DFT results

| Compound | Symmetry | System | measured | Theory | Remark | Calculated energy band gap [eV] |
|---|---|---|---|---|---|---|
| Pb2ZrTiO6 | Amm2 | - | - | DFT-PBEsol | - | 2.21 |
| Al3PAs2 | Imm2 | +2% [100] uniaxial strain, lateral dimensions fixed | - | GW (G₀W₀@PBE) | - | 2.08 |
| zincblende AlP | F-43m | at the lattice parameters of GaP | unstrained AlP (F-43m): band gap = 2.43 eV | GW (G₀W₀@LDA) | - | 2.39 |
| HfAl | P-6m2 | - | - | MS2 | - | 0.00 |
| SrSnHf2O6 | P4/mmm | - | - | HSE06@PBE | - | 4.24 |
| InGaAl2O6 | R3 | -1.2% (0001) biaxial strain | - | DFT (LDA) | - | 3.43 |
| ordered PtSe1.5Te0.5 | P3m1 | - | - | rev-vdW-DF2 | - | 0.00 |
| Sb6TeSe5 | P3m1 | - | - | DFT-HSE06 | doubtful: the step to a band edge, which was taken from another method's bands, may not hold here | 0.27 |
| TaWRh3Cu | R3m | - | - | DFT-PBEsol | - | 0.00 |
| AuO2 | I41/amd | - | - | DFT-r2SCAN | - | 0.00 |
| W2S3Te | P3m1 | - | - | HSE06@PBE | - | 1.02 |
| SnSeS | P-3m1 | - | SnSeS (alloy, P-3m1): band gap = 1.59 eV (nanostructure, diffuse reflectance) | PBE0@PBE | - | 1.86 |
| In7AlP2As6 | Pm | - | - | r2SCAN+D4 | - | 0.33 |
| ordered Mg0.5Zn0.5O | P3m1 | - | Mg0.5Zn0.5O (alloy, P63mc): band gap = 4.5 eV (film) | DFT-PBE | - | 1.90 |
| KInF4 | I4/mcm | - | - | HSE06@PBE | - | 5.58 |
| YBi2O4Cl | P4/mmm | uniaxially strained by +2.25% along [001] | unstrained YBi2O4Cl (P4/mmm): band gap = 2.5 eV (powder, diffuse reflectance) | HSE06@PBE | - | 2.55 |
| BaCaTi2O6 | P4/mmm | - | - | GW (G₀W₀@PBE) | - | 3.21 |
| ordered TiS0.4Se1.6 | P-3m1 | - | - | optB88-vdW | - | 0.00 |
| Ag2I3 | R-3c | on the lattice of Ag2Br3 | - | DFT-r2SCAN | - | 0.00 |
| LuScAl2O6 | P4/mmm | - | - | DFT-PBEsol | - | 1.78 |
| Ba2TiSnO6 | Pmm2 | +0.8% uniaxial strain along [001] | - | DFT-PBE | - | 1.67 |
| Mg2Zn2S3Se | P3m1 | +2.4% (10-10) biaxial strain | - | revPBE+SOC | - | 1.83 |
| VSnSe4 | P-3m1 | - | - | LDA (VWN) | - | 0.00 |
| ilmenite-type MgGeO3 | R-3 | - | MgGeO3 (Pbca): optical gap = 5.68 eV (polycrystal, 295 K, diffuse reflectance) | DFT-HSE06 | - | 6.20 |